Simulation summary

r²SCAN gives rhombohedral Nb2V3Al (space group R-3m) a DOS within ~0.4 eV of EF of 1.050 states/eV per atom.
r²SCAN predicts that rhombohedral RhCu2Al4 (space group R-3m) has a volume per atom of 14.3 Å³ per atom.
HSE gives monoclinic RbKAuAs (space group P2_1/m) a Debye temperature from elastic constants of 137.7 K.
GGA-PBEsol gives orthorhombic HfGaAl (space group Imma) (remark: without LO-TO splitting) a top zone-centre optical mode of 456 cm-1.
HSE predicts that wurtzite InN (space group P63mc) (-1.5% uniaxial strain along [1-100]) has a computed minimum direct band gap of 0.656 eV. When unstrained InN (P63mc) is measured, the band gap is 0.7 eV (300 K, direct).
HSE gives tetragonal Zr4NiCu (space group I422) a volume per atom of 18.7 Å³ per atom.
r²SCAN predicts that rock-salt ZnO (space group Fm-3m) (-1% uniaxial strain along [111]) has an a of 4.262 Å, a volumetric mass density of 6.984 g/cm3, a mean nearest-neighbour distance of 2.131 Å, a shortest O–X distance (X in the first shell) of 2.131 Å, a maximum first-shell bond length around oxygen of 2.131 Å and a mean ε_trans of 0.291 %. As measured, unstrained ZnO (rock salt, Fm-3m) has a density of 6.91 g/cm³. As measured, unstrained ZnO (rocksalt, Fm-3m) has a = 4.275 Å (powder, 298 K, quenched to 1 bar, X-ray diffraction).
PET-MAD-S 1.6 (machine-learned potential) gives W3VSi2C6 (space group P3m1) (at 10 GPa) a volume per atom of 11.1 Å³ per atom.
r²SCAN predicts that cubic HfRuCoAl (space group F-43m) (on the lattice of HfRuIrAl) has a mean nearest-neighbour distance of 2.703 Å and a mean Co-site bond distance (CN = 8) of 2.703 Å.
PET-OMat-S (machine-learned potential) gives rhombohedral Ag3TeSe3Br (space group R3m) a volume per atom of 29.6 Å³ per atom.
PET-MAD-S 1.6+D3(BJ) (machine-learned potential) predicts that trigonal HfTiGe2C4 (space group P3m1) has a volume per atom of 13.2 Å³ per atom.
GGA-PBEsol gives cubic Li2AgSn (space group Fm-3m) a computed bandgap of 0.00 eV.
PET-OMAD-S (machine-learned potential) gives CdHgZn2S4 (space group P-42m) (remark: without LO-TO splitting) a top zone-centre optical mode of 302 cm-1.
HSE gives hexagonal Ti4ZnC2Sb (space group P-6m2) (on the lattice of Ti4AuC2Sb) a DOS within ~0.2 eV of EF of 0.395 states/eV per atom.
HSE06+D3(BJ) gives As4Se5 (space group P21/m) a computed bandgap of 1.68 eV.
r²SCANh gives rhombohedral InGa3PAs3 (space group R3m) (+3% uniaxial strain along [1-100], other dimensions held) a computed bandgap of 0.75 eV.
GGA-PBEsol predicts that Be2AsP7 (space group P1) has a volumetric mass density of 3.014 g/cm3, a mean nearest-neighbour distance of 2.190 Å, an a of 4.659 Å, a lattice constant b of 5.184 Å, a length of lattice vector c of 7.506 Å and a mean Be-site bond distance (CN = 6) of 2.547 Å.
GGA-PBEsol predicts that orthorhombic NbNiPt2 (space group Pmmn) has a DOS within ~0.2 eV of EF of 0.524 states/eV per atom, a Hill shear modulus of 101.3 GPa, a Hill Young's modulus EH of 269.9 GPa, a Poisson's ratio (Hill) of 0.332, a longitudinal sound velocity vl (polycrystalline) of 5.058 km/s and a transverse sound velocity vt of the polycrystalline aggregate of 2.538 km/s.
LDA predicts that hexagonal Sc4C2SbTe (space group P-6m2) has a DOS within ~0.2 eV of EF of 0.324 states/eV per atom.
LDA predicts that HfCl4 (space group I-42m) (remark: without LO-TO splitting) has a top zone-centre optical mode of 390 cm-1.
r²SCAN gives monoclinic RbKZnSn (space group P2_1/m) (+3.6% biaxial strain in the (001) plane) a min. optical phonon freq. at Γ (imag. as negative) of 40.48 cm-1.
HISS predicts that SrIn4AgPd2 (space group Immm) has a min. optical phonon freq. at Γ (imag. as negative) of 46.44 cm-1.
r²SCAN predicts that SnPb5SiO8 (space group Imm2) has a largest normal-mode wavenumber at the simulation cell's Brillouin-zone center of 834.5 cm-1.
GGA-PBEsol gives BaSrCu2 (space group P4/mmm) a C13 of 21.14 GPa, a C33 of 50.72 GPa, a C44 of 16.10 GPa, a direction-averaged ωp of 4.499 eV, an ab-plane unscreened plasma frequency of 4.530 eV and a ħω_p,c of 4.436 eV.
LDA predicts that rhombohedral PtNi (space group R-3m) (-0.5% biaxial strain in the (11-20) plane) has a magnetization M of 0.45 Bohr magnetons per atom. When unstrained PtNi (disordered, Fm-3m) is measured, the saturation moment per atom is 0.25 μB (disordered, vibrating sample magnetometer).
GGA-PBEsol predicts that trigonal LaHfNbO6 (space group P-31c) (-1% biaxial strain in the (0001) plane) has a total (electronic + ionic) dielectric constant of 28.7.
r²SCAN gives rhombohedral Ba3Lu4O9 (space group R32) (+2% biaxial strain in the (0001) plane, other dimensions held) a computed bandgap of 3.50 eV. When unstrained Ba3Lu4O9 (R3) is measured, the band gap is 5.64 eV (powder, diffuse reflectance).
HSE predicts that rhombohedral Ti2Hf5C7 (space group R3m) has a ΔHf of -0.40 eV atom⁻¹.
HSE12s gives orthorhombic FeMn3B2 (space group Fmm2) (-1% biaxial strain in the (001) plane) a DOS within ~0.2 eV of EF of 0.246 states/eV per atom, a strain-induced change in total energy of 4.066 meV/atom and a mean in-plane stress (negative in compression) of -7.922 GPa.
GW (G0W0 from r²SCAN) gives monoclinic Sc2InGaN4 (space group C2/m) a computed minimum direct band gap of 2.980 eV.
PET-OMat-S (machine-learned potential) gives tetragonal HfCuSi2 (space group P4/nmm) (-2.4% biaxial strain in the (001) plane) a strain-induced change in total energy of 14.29 meV/atom and a mean in-plane stress (negative in compression) of -6.149 GPa.
r²SCAN gives ScBrI2 (space group P21/m) a volume per atom of 41.5 Å³ per atom.